Calculated properties

Task: estimate the PBEsol result for wurtzite boron monophosphide.
Answer: volume 12 Å3/atom
In the lab, BP (F-43m) shows a volume of 11.68 Å³/atom (diffraction).